First-principles data

Compound; Symmetry; System; Theory; Remark; Result; measured
Co2CuAl2; R-3m; -3.6% biaxial strain in the (0001) plane; PET-OMat-S (machine-learned potential); -; "strain energy 28.60 meV/atom; mean in-plane normal stress in the tension-positive convention -10.54 GPa"; -
ZrGeSi4N8; No. 6; ε_[001] = +2%, uniaxial; GFN1-xTB (tight binding); -; calculated E_gap 1.8 eV; -
ReW2O9; No. 65; -; r2SCAN; doubtful; DOS near EF (about ±0.4 eV) 0.156 states/eV per atom; -
Sn2Ge3SiN8; No. 6; +1% biaxial strain parallel to (001); PET-MAD-S 1.6 (machine-learned potential); -; volume per atom 13 A^3/atom; -
glaserite NaK3S2O8; -; -; r2SCAN; -; bulk elastic modulus 38 GPa; -
Ga3InN4; No. 6; -; PBE0@PBE; -; calculated minimum vertical band gap 2.604 eV; Ga3InN4 (alloy, P63mc): band gap = 2.55 eV (film, 105 nm, 295 K, optical transmission)
Nb2CN; No. 47; ε_[010] = +1.5%, uniaxial; PBE; -; "DOS near EF (about ±0.4 eV) 0.429 states/eV per atom; strain energy 3.006 meV/atom; axial stress under uniaxial loading (tensile positive) 5.931 GPa"; -
Ti2CSn; P63/mmc; on the lattice of Hf2CSn; PBE; -; DOS near EF (about ±0.2 eV) 0.674 states/eV per atom; -
SnSi3C2Ge2; No. 25; ε_[010] = +0.75%, uniaxial; PET-OMAD-S (machine-learned potential); doubtful: it relaxed to a cell whose proportions differ from the given one's by over 8%; volume per atom 16 A^3/atom; -
Ga2In2SSe3; No. 156; -; PBE+D3(BJ); -; enthalpy of formation -0.5 eV atom⁻¹; -
HgMg5Se2Te4; No. 156; -; MS2; -; electron effective mass m* 0.14 m_0; -
SnSi3C4; No. 38; ε_[100] = +0.8%, uniaxial; LDA; -; electron effective mass m* 0.29 m_0; -